Simulation summary

crystal	symmetry	system	method	remark	result	expt.
hcp Sc	P63/mmc	+0.75% biaxial strain in the (10-10) plane	rVV10	-	density of states within about 0.2 eV of the Fermi level 2.077 states/eV per atom; mean Fermi velocity 2.244 10⁵ m/s	-
Pt2CuAl5	Pm	+3% biaxial strain in the (010) plane	r²SCAN	-	density of states within about 0.2 eV of the Fermi level 0.312 states/eV per atom; energy relative to the unstrained cell 8.193 meV/atom; mean in-plane stress, positive in tension 3.365 GPa	-
GaVC2 (gallium vanadium carbide)	P3m1	+3.6% (0001) biaxial strain, out-of-plane dimension fixed	r²SCAN	-	density of states within about 0.2 eV of the Fermi level 0.286 states/eV per atom	-
simple cubic silicon	-	-	MS2	-	density of states within about 0.2 eV of the Fermi level 0.424 states/eV per atom	-
Cu-Al compound CuAl3	Pm-3m	-	r²SCAN	-	density of states within about 0.2 eV of the Fermi level 0.340 states/eV per atom; shear modulus (Hill average) 44.62 GPa; Young's modulus (Hill average) 117.0 GPa; energy relative to the C2/m structure 13.54 meV/atom; Poisson's ratio (Hill average) 0.311; longitudinal speed of sound in a polycrystal 6.317 km/s	-
CoAl (cobalt aluminide)	P6_3/mmc	-	MS2	-	density of states within about 0.2 eV of the Fermi level 0.578 states/eV per atom; spin polarisation near the Fermi level -30.77 %; largest spin moment on one atom 0.811 μB	-
Ti2TaVSi4 (titanium tantalum vanadium silicide)	Pmm2	-	revPBE	-	density of states within about 0.2 eV of the Fermi level 0.611 states/eV per atom	-
PbAl2TiO6 (lead aluminum titanium oxide)	P-3m1	keeping the PbAl2SiO6 lattice	MS2	doubtful	density of states within about 0.2 eV of the Fermi level 0.189 states/eV per atom	-
NbZrV2Si4 (niobium zirconium vanadium silicide)	Pmm2	-	GGA-PBEsol	-	density of states within about 0.2 eV of the Fermi level 0.702 states/eV per atom	-
fluorite-type lanthanum dihydride	-	-	MS2	-	density of states within about 0.2 eV of the Fermi level 0.303 states/eV per atom; mean Fermi velocity 5.337 10⁵ m/s	-
LaAlGe (lanthanum aluminum germanide)	I4_1md	uniaxially strained by +0.75% along [110]	RPBE+D3	-	density of states within about 0.2 eV of the Fermi level 0.244 states/eV per atom	-
Li-Pd-Al compound LiPdAl2	Fm-3m	at p = 5 GPa	GGA-PBEsol	-	density of states within about 0.2 eV of the Fermi level 0.220 states/eV per atom; mean Fermi velocity 10.74 10⁵ m/s; shear modulus (Hill average) 67.70 GPa; Young's modulus (Hill average) 174.0 GPa; elastic constant C11 176.7 GPa; elastic constant C12 114.2 GPa	-
Ga2Al2N3Sb	Pm	on the lattice of Ga2Al2N3As	GGA-PBEsol	-	density of states within about 0.2 eV of the Fermi level 0.162 states/eV per atom	-
NiAs-type chromium monotelluride	P6_3/mmc	-	MS2	not the ground state	density of states within about 0.2 eV of the Fermi level 1.225 states/eV per atom; largest spin moment on one atom 3.224 μB	ordered moment 2.45 μB (NiAs type, for Cr)
InScAsI	P-6m2	-	GGA-PBE	-	density of states within about 0.2 eV of the Fermi level 0.368 states/eV per atom	-
TiPt2Se6 (titanium platinum selenide)	P-3m1	-	GGA-PBE	-	density of states within about 0.2 eV of the Fermi level 0.263 states/eV per atom	-
YCo4Si (yttrium cobalt silicide)	P-6m2	-	GGA-PBE	-	density of states within about 0.2 eV of the Fermi level 1.164 states/eV per atom; spin polarisation near the Fermi level -62.75 %; largest spin moment on one atom 1.492 μB	YCo4Si (hexagonal CaCu5-type, P6/mmm): ordered moment 0.56 μB (for Co, 5 K, powder neutron diffraction)
purple plague (AuAl2)	Fm-3m	-	PBE+D3(BJ)	-	density of states within about 0.2 eV of the Fermi level 0.300 states/eV per atom; mean Fermi velocity 10.98 10⁵ m/s	-
Pd-Au-Ag-Zn compound Pd2AuAgZn2	P-6m2	keeping the Li2AuAgZn2 lattice	GGA-PBEsol	-	density of states within about 0.2 eV of the Fermi level 0.340 states/eV per atom	-
Sn2Ge5Si	R3m	-3% (0001) biaxial strain, out-of-plane dimension fixed	LDA	-	density of states within about 0.2 eV of the Fermi level 0.184 states/eV per atom	-
Pd5AuSn2	Amm2	-	GGA-PBE	-	density of states within about 0.2 eV of the Fermi level 0.375 states/eV per atom	-
Y2Re4SiGeC2	Amm2	+2.4% biaxial strain in the (001) plane	GGA-PBE	-	density of states within about 0.2 eV of the Fermi level 0.524 states/eV per atom; energy relative to the unstrained cell 15.95 meV/atom; mean in-plane stress, positive in tension 6.777 GPa	-
face-centered cubic lithium metal	-	(111) biaxial strain, ε = +1%	GGA-PBE	-	density of states within about 0.2 eV of the Fermi level 0.482 states/eV per atom; mean Fermi velocity 8.366 10⁵ m/s; energy relative to the unstrained cell 0.528 meV/atom; mean in-plane stress, positive in tension 0.354 GPa	-
HfNiGe2 (hafnium nickel germanide)	Pmn2_1	uniaxially strained by -2.4% along [001]	GGA-PBE	-	density of states within about 0.2 eV of the Fermi level 0.373 states/eV per atom	-